DFT results

As measured, Ag2 Rb1 S4 Sb1 (P3221) has a volume of 26.49 Å³/atom (diffraction). Within rVV10, Ag2 Rb1 S4 Sb1 (space group P3₂21) is found to have a volume of 27 Å³ per atom.
Measurements on TiBr4 (Pa-3) find a cohesive energy of 3.13 eV per atom (heats of formation). Within r2SCAN+rVV10, cubic TiBr₄ is found to have a cohesive energy of 3.50 eV per atom.
As measured, CuAlSe2 (I-42d) has a volume of 21.54 Å³/atom (diffraction). Within optB88-vdW, chalcopyrite CuAlSe₂ is found to have a volume of 22 Å³ per atom.
Ba3Sr2Ti5O15 (space group C2/m) was studied in BLYP, where its volume equals 13 Å³ per atom.
As measured, Zr3N4 (I-43d) has a band gap of 1.6 eV (cubic (c-Zr3N4)). c-Zr3N4 (space group I-43d) was studied in HSEsol, where its calculated least direct gap equals 1.54 eV.
In the lab, CaWO4 (I41/a) shows a formation enthalpy of -392.5 kcal/mol (298 K). scheelite CaWO₄ was studied in LAK, where its energy of formation equals -3.0 eV per atom.
Au1 I1 (space group P4₂/ncm) was studied in r2SCAN+rVV10, where its calculated least direct gap equals 2.00 eV.
In experiments on Au2 V1 (Cmcm), the volume is 15.93 Å³/atom (diffraction). Au2 V1 (space group Cmcm) was studied in PBE+D3, where its volume equals 16 Å³ per atom.
In experiments on NaCl (Fm-3m), a = 5.63 Å (NaCl type, 298 K). B1 NaCl was studied in GGA-PBE, where its lattice constant a equals 5.696 Å.
Within revPBE+D3, EuPO4 (space group P21/c) is found to have an elastic constant C33 of 163 GPa, an elastic constant C44 of 48.2 GPa and an elastic constant C66 of 44.7 GPa.
In the lab, Rb2S (Fm-3m) shows a = 7.65 Å. antifluorite Rb₂S was studied in vdW-DF-cx, where its lattice constant a equals 7.708 Å.
Magnéli phase V₅O₉ was studied in r2SCAN0, where its spin moment of V equals 1.55 μB.